Simulation summary

crystal; symmetry; functional; remark; orientation-averaged shear modulus G [GPa]; orientation-averaged Young's modulus [GPa]; Poisson's ratio of a randomly oriented polycrystal; elastic constant C11 [GPa]; elastic constant C12 [GPa]; elastic constant C13 [GPa]; lab value
wurtzite indium mononitride; -; revTPSS; -; 48.3; 129; 0.336; 202; 105; 89.6; "C12 = 104 GPa (wurtzite, 300 K); InN (P63mc): C11 = 225 GPa (film, grazing-incidence inelastic x-ray scattering), C13 = 108 GPa (film, grazing-incidence inelastic x-ray scattering)"
tetragonal silver gallium disulfide; -; GGA-PBE; -; 21.2; 56.9; 0.343; 81.2; 52.1; 51.4; shear modulus = 19 GPa, Young's modulus = 52 GPa, Poisson's ratio = 0.37, C11 = 87.9 GPa (chalcopyrite, Brillouin scattering), C12 = 58.4 GPa (chalcopyrite, Brillouin scattering), C13 = 59.6 GPa (average of published measurements)
rock-salt VN; Fm-3m; LDA; -; 181; 466; 0.289; 734; 186; 186; "shear modulus = 159 GPa (isotropic average), Young's modulus = 357 GPa (NaCl type); VN (Fm-3m): Poisson's ratio = 0.256 (film, VRH average of measured elastic constants), C11 = 533 GPa (film, line-focus acoustic microscopy), C12 = 135 GPa (film, line-focus acoustic microscopy)"
cubic perovskite potassium metaniobate; -; RPBE; -; 109; 267; 0.226; 350; 69.3; 69.3; C11 = 255 GPa (cubic perovskite), C12 = 80 GPa (cubic perovskite)
zircon dysprosium orthovanadate; -; r²SCAN0; -; 57.8; 154; 0.331; 277; 51.7; 94.5; C11 = 242 GPa (tetragonal I4_1/amd, 298 K, Brillouin scattering), C12 = 50 GPa (tetragonal I4_1/amd, 298 K, Brillouin scattering)
Cr; Im-3m; optB86b-vdW; -; 132; 328; 0.247; 479; 85.1; 85.1; shear modulus = 115 GPa (handbook value), Young's modulus = 290 GPa (wire), Poisson's ratio = 0.209 (polycrystal), C11 = 348 GPa (bcc), C12 = 67.8 GPa (bcc, single crystal, 298 K, adiabatic)
diamond cubic elemental silicon; Fd-3m; GGA-PBE; -; 62.3; 151; 0.216; 153; 56.8; 56.8; "shear modulus = 64.1 GPa, Young's modulus = 179 GPa (single crystal, 298 K, whisker), Poisson's ratio = 0.22 (polycrystal, polysilicon), C11 = 166 GPa (cubic, single crystal, 298 K), C12 = 64 GPa (single crystal, 300 K), C13 = 63.9 GPa (single crystal, literature standard; sample axes, axes 1 and 2 not cube axes)"
ErVO4; I41/amd; revPBE+D3; -; 52.2; 139; 0.332; 256; 50.6; 85.3; C11 = 256.6 GPa (Brillouin scattering), C12 = 53 GPa (Brillouin scattering), C13 = 79 GPa (Brillouin scattering)
delafossite palladium cobalt oxide; R-3m; RPBE; -; 80.8; 211; 0.306; 280; 102; 114; -
NaNO2; Imm2; GGA-PBE; -; 11.2; 29.0; 0.296; 28.5; 15.5; 11.9; -
sphalerite zinc monoselenide; -; optB88-vdW; -; 26.6; 69.3; 0.302; 80.4; 47.6; 47.6; shear modulus = 28.9 GPa (polycrystal, ultrasonic pulse-echo overlap), Young's modulus = 67 GPa (polycrystal, standard CVD), Poisson's ratio = 0.28 (polycrystal, CVD), C11 = 82.6 GPa (298 K), C12 = 50.6 GPa (298 K)
PbBi2S4; Pnma; B3LYP; it relaxed far from the starting structure; 11.4; 29.4; 0.291; 27.3; 10.8; 3.6; -
AlB2-type vanadium diboride; P6/mmm; vdW-DF-cx; -; 248; 580; 0.168; 691; 122; 130; Young's modulus = 510 GPa
α-gallium mononitride; -; GGA-PBEsol; -; 107; 271; 0.261; 345; 128; 93.0; shear modulus = 120 GPa (isotropic average), Young's modulus = 295 GPa (nanoindentation), Poisson's ratio = 0.23 (wurtzite), C11 = 390 GPa (298 K), C12 = 145 GPa (298 K), C13 = 106 GPa (single crystal, 300 K)
wurtzite silver monoiodide; -; PBE0; -; 5.67; 15.9; 0.398; 33.6; 23.0; 20.5; shear modulus = 4.4 GPa (β), Young's modulus = 12 GPa (β), Poisson's ratio = 0.4 (β), C11 = 29.3 GPa (295 K), C12 = 21.3 GPa (β, single crystal, 298 K, constant electric field), C13 = 19.6 GPa (wurtzite, 298 K)
zirconium tungstate; P2_13; rev-vdW-DF2; -; 30.0; 81.4; 0.355; 145; 68.0; 68.0; C11 = 127.6 GPa (alpha, cubic, single crystal, 300 K, pulse-echo ultrasound), C12 = 75.5 GPa (0 K, resonant ultrasound)
cubic sodium monosulfide; -; r²SCAN0; -; 20.1; 49.8; 0.236; 59.3; 17.5; 17.5; C11 = 81.4 GPa (antifluorite), C12 = 33.4 GPa (antifluorite)
W; Im-3m; revTPSS; -; 167; 429; 0.286; 567; 217; 217; shear modulus = 160.6 GPa (293 K), Young's modulus = 407 GPa (bcc, 298 K), Poisson's ratio = 0.281 (295 K, from ultrasonic elastic constants), C11 = 523.3 GPa (single crystal, 300 K, adiabatic), C12 = 199 GPa (single crystal, 298 K)
NaCaB5O6(OH)6·5H2O; P-1; RPBE; -; 12.0; 29.4; 0.224; 41.9; 5.4; 3.3; -
CoP; Pnma; rVV10; -; 101; 255; 0.258; 321; 118; 108; -
L12 NbRh3; -; GGA-PBEsol; -; 166; 417; 0.255; 448; 201; 201; -
hexagonal gallium monosulfide; -; optB86b-vdW; -; 21.7; 53.7; 0.239; 110; 28.7; 10.3; C11 = 157 GPa (β, single crystal, Brillouin scattering), C12 = 33 GPa, C13 = 15 GPa (β, single crystal, Brillouin scattering)
antifluorite diberyllium carbide; -; BLYP; -; 219; 480; 0.0927; 568; 10.2; 10.2; Young's modulus = 314.4 GPa (CaF2 type), Poisson's ratio = 0.1
cubic barium zirconium oxide; Pm-3m; BLYP; -; 87.7; 218; 0.243; 269; 77.4; 77.4; shear modulus = 103 GPa (cubic perovskite), Young's modulus = 240.5 GPa (polycrystal, 96% dense, 298 K), Poisson's ratio = 0.237 (polycrystal, 96% dense, 298 K)
L12 trinickel aluminide; -; optB88-vdW; -; 84.1; 219; 0.302; 248; 152; 152; shear modulus = 77 GPa (γ', polycrystalline average), Young's modulus = 203.1 GPa (cubic L12, ceramic, 300 K), Poisson's ratio = 0.308 (γ', polycrystalline average), C11 = 223 GPa (single crystal, 300 K), C12 = 149 GPa
dreyerite (bismuth vanadium tetraoxide); -; vdW-DF2; -; 33.1; 89.8; 0.355; 176; 35.2; 75.9; -
zinc-blende CuCl; F-43m; BEEF-vdW; -; 7.33; 20.7; 0.414; 47.1; 36.7; 36.7; shear modulus = 8.9 GPa, Young's modulus = 24.8 GPa, Poisson's ratio = 0.396 (zincblende, Hill average from single-crystal stiffnesses, ultrasonic pulse), C11 = 45.4 GPa (cubic, single crystal, 298 K), C12 = 36.3 GPa (cubic, single crystal, 298 K)
elemental tantalum; Im-3m; BEEF-vdW; -; 64.4; 174; 0.353; 259; 166; 166; shear modulus = 70 GPa, Young's modulus = 186.33 GPa (bcc), Poisson's ratio = 0.342 (bcc), C11 = 260.2 GPa (bcc, 298 K), C12 = 161 GPa (bcc)
caesium tetrachlorocuprate; Pnma; r²SCAN+D3; -; 5.70; 15.2; 0.337; 27.4; 7.2; 12.0; -
fcc elemental rhodium; -; GGA-PBEsol; -; 174; 436; 0.256; 470; 211; 211; shear modulus = 147 GPa (fcc, 298 K, annealed), Young's modulus = 386 GPa (293 K, 99% purity), Poisson's ratio = 0.26 (fcc, 293 K), C11 = 413 GPa (fcc, 300 K), C12 = 194 GPa (fcc, 300 K)
hcp holmium; P6_3/mmc; PBE+D3; -; 28.4; 69.9; 0.231; 77.6; 21.3; 25.7; shear modulus = 26.7 GPa (low reliability), Young's modulus = 67.1 GPa (hexagonal, 298 K), Poisson's ratio = 0.234 (single crystal, Hill average of measured single-crystal constants), C11 = 76.5 GPa (single crystal), C12 = 24.8 GPa (hcp, single crystal, 300 K), C13 = 21.5 GPa (hcp, 300 K)
Mo2BC; Cmcm; BEEF-vdW; -; 186; 466; 0.252; 520; 201; 211; Young's modulus = 460 GPa (orthorhombic)